Calculated properties

## Sr2Ag2NiO2Se2 (I4/mmm, No. 139)
r²SCAN results
net spin moment: 0.19 μB per atom

## BaSrTiNbO6 (F-43m, No. 216)
GGA-PBEsol results
bulk resistivity at room temperature: 14.7 μΩ·cm

## Al6TeSe5 (C2/m, No. 12)
r2SCAN+rVV10 results
calculated E_gap: 0.00 eV

## AlB2PAs2 (Imm2, No. 44)
GGA-PBEsol results
distance from aluminum to the furthest atom in its first coordination sphere: 2.439 Å

## ScZrBi (P4/nmm, No. 129)
MACE-MPA-0 (machine-learned potential) results
Voigt–Reuss–Hill shear modulus: 23.63 GPa
E_Hill: 63.82 GPa
second-order elastic constant C11: 90.24 GPa
second-order elastic constant C12: 76.70 GPa
second-order elastic constant C13: 44.87 GPa
second-order elastic constant C33: 125.9 GPa

## Nb6Pt3CuNi2 (C2/m, No. 12), 10 GPa
LDA results
electronic density of states near the Fermi level (within about 0.4 eV): 0.663 states/eV per atom

## Mg3Zn2Cu (Cmmm, No. 65)
PET-OMat-S (machine-learned potential) results
formation energy: -0.09 eV per atom

## Cu2HgSnSeS2Te (Cm, No. 8)
GGA-PBEsol results
electronic density of states near the Fermi level (within about 0.4 eV): 0.160 states/eV per atom
Voigt–Reuss–Hill shear modulus: 21.25 GPa
E_Hill: 57.39 GPa
highest Γ-point phonon frequency of the simulation cell: 293.2 cm^-1
ΔH_mix relative to Cu2HgSnSe3Te (Cm) and Cu2HgSnS3Te (Cm): 8.032 meV atom⁻¹
ν_VRH: 0.350

## Sc2Co (I4/mcm, No. 140)
r²SCAN results
formation energy: -0.16 eV per atom
experiment: formation enthalpy = -80.2 kJ/mol (give or take 0.02, by direct synthesis calorimetry)

## GeBi4Te7 (P-3m1)
r2SCAN+rVV10 results
calculated E_gap: 0.78 eV
experiment: band gap = 0.21 eV (electrical resistivity)

## V4W (R-3m)
GGA-PBEsol results
calculated E_gap: 0.00 eV

## TiNb2CN2 (P-3m1)
r²SCAN results
calculated E_gap: 0.00 eV